DFT results

tetragonal Cu3Se2 (#99)
functional: WC
lowest zone-centre optic mode frequency (negative when imaginary): 85.62 1/cm

cubic TlPbBr3 (#221)
functional: GGA-PBEsol
lowest zone-centre optic mode frequency (negative when imaginary): -49.63 1/cm
signed birefringence (n_ε − n_ω): 0.000

tetragonal Ba2CrSi2O8 (#100)
functional: MACE-MPA-0 (machine-learned potential)
lowest zone-centre optic mode frequency (negative when imaginary): 43.80 1/cm

rhombohedral GaAlAsSb (#160)
functional: GGA-PBE
lowest zone-centre optic mode frequency (negative when imaginary): 55.86 1/cm

tetragonal CuO (copper(II) oxide) (#131), +1% (001) biaxial strain
functional: LDA
lowest zone-centre optic mode frequency (negative when imaginary): 182.4 1/cm

tetragonal Ge2CO2 (#119), +1% (001) biaxial strain
functional: SevenNet-l3i5+D3(BJ) (machine-learned potential)
remark: doubtful: it relaxed to a cell whose proportions differ from the given one's by over 8%
lowest zone-centre optic mode frequency (negative when imaginary): 145.3 1/cm

matlockite-type SrFCl
functional: GGA-PBE
lowest zone-centre optic mode frequency (negative when imaginary): 98.86 1/cm
average ε_∞: 2.863
directionally averaged long-wavelength refractive index: 1.692
signed birefringence (n_ε − n_ω): -0.018
measured: electronic permittivity = 2.71 (in the basal plane), refractive index = 1.651 (tetragonal, at 589 nm, in the basal plane)

TiSiC2 (P3m1)
functional: PET-OMat-S (machine-learned potential)
lowest zone-centre optic mode frequency (negative when imaginary): 66.03 1/cm

SnGeSe4, 2D sheet
functional: GGA-PBE
lowest zone-centre optic mode frequency (negative when imaginary): 66.59 1/cm

cubic Rb3LiO2 (#224)
functional: MACE-MPA-0 (machine-learned potential)
lowest zone-centre optic mode frequency (negative when imaginary): -221.3 1/cm

Zr2SSe3 (P-3m1)
functional: PBE+D3(BJ)
lowest zone-centre optic mode frequency (negative when imaginary): 12.30 1/cm

orthorhombic GeSi7 (#25), under 1 GPa pressure
functional: Tersoff (force field)
lowest zone-centre optic mode frequency (negative when imaginary): 136.7 1/cm

tetragonal Ta3VO10 (#99)
functional: PET-OMat-S (machine-learned potential)
lowest zone-centre optic mode frequency (negative when imaginary): -190.0 1/cm

tetragonal CaSrTi2O6 (#99)
functional: GGA-PBEsol
lowest zone-centre optic mode frequency (negative when imaginary): -46.13 1/cm
average ε_∞: 6.004
directionally averaged long-wavelength refractive index: 2.450
signed birefringence (n_ε − n_ω): -0.084

monoclinic SnPtS4 (#10), +1% (100) biaxial strain
functional: PET-OMat-S+D3(BJ) (machine-learned potential)
lowest zone-centre optic mode frequency (negative when imaginary): 105.9 1/cm

monoclinic SnPtS2Se2 (#10)
functional: PBE+D3(BJ)
lowest zone-centre optic mode frequency (negative when imaginary): 93.16 1/cm

SiSe2 (Ibam), on the lattice of SiS2
functional: PBE+D3(BJ)
lowest zone-centre optic mode frequency (negative when imaginary): 80.29 1/cm

1T-niobium ditelluride (#164), [1-100]–[0001] shear strain: +3.38%
functional: optB88-vdW
lowest zone-centre optic mode frequency (negative when imaginary): 101.5 1/cm

monoclinic CoPtNi6Si4 (#6)
functional: MACE-MPA-0 (machine-learned potential)
lowest zone-centre optic mode frequency (negative when imaginary): 80.31 1/cm

tetragonal sodium niobium oxide (#127)
functional: GGA-PBE
remark: doubtful
lowest zone-centre optic mode frequency (negative when imaginary): -252.3 1/cm

NbP (I41md), at 5 GPa
functional: MACE-MPA-0 (machine-learned potential)
lowest zone-centre optic mode frequency (negative when imaginary): 147.9 1/cm

MnFePtNi9 (P4mm)
functional: SevenNet-0 (machine-learned potential)
lowest zone-centre optic mode frequency (negative when imaginary): 80.00 1/cm

cubic Cd3In (#221)
functional: PET-OMat-S (machine-learned potential)
lowest zone-centre optic mode frequency (negative when imaginary): 47.55 1/cm

CdI2-type hafnium disulphide
functional: optB88-vdW
lowest zone-centre optic mode frequency (negative when imaginary): 137.3 1/cm

hexagonal WMoSe4 (#187), +2% biaxial strain in (0001), no Poisson relaxation
functional: PBE+D3(BJ)
lowest zone-centre optic mode frequency (negative when imaginary): 25.60 1/cm

orthorhombic KScTi2O6 (#38)
functional: SevenNet-0 (machine-learned potential)
lowest zone-centre optic mode frequency (negative when imaginary): -94.67 1/cm

trigonal GaAl2 (#164), +2.4% biaxial strain in (0001), no Poisson relaxation
functional: PET-OMat-S (machine-learned potential)
lowest zone-centre optic mode frequency (negative when imaginary): 56.57 1/cm

tetragonal Cd5OSe4 (#139)
functional: MACE-MPA-0 (machine-learned potential)
lowest zone-centre optic mode frequency (negative when imaginary): -147.4 1/cm

cubic Cs2AgYCl6 (#225), lattice parameters set to Cs2NaYCl6 values
functional: GGA-PBEsol
lowest zone-centre optic mode frequency (negative when imaginary): 13.04 1/cm
average ε_∞: 3.259
directionally averaged long-wavelength refractive index: 1.805
signed birefringence (n_ε − n_ω): 0.000

C (carbon), 2D sheet, under an in-plane biaxial strain of +2.4%
functional: SCC-DFTB+LJ (tight binding)
lowest zone-centre optic mode frequency (negative when imaginary): 803.9 1/cm

Mg4Sb2O9 (P-3c1)
functional: PET-MAD-S 1.6 (machine-learned potential)
lowest zone-centre optic mode frequency (negative when imaginary): 95.55 1/cm

cubic MgIr2O4 (#227), +3% (001) biaxial strain
functional: PET-OMAD-S (machine-learned potential)
lowest zone-centre optic mode frequency (negative when imaginary): 120.3 1/cm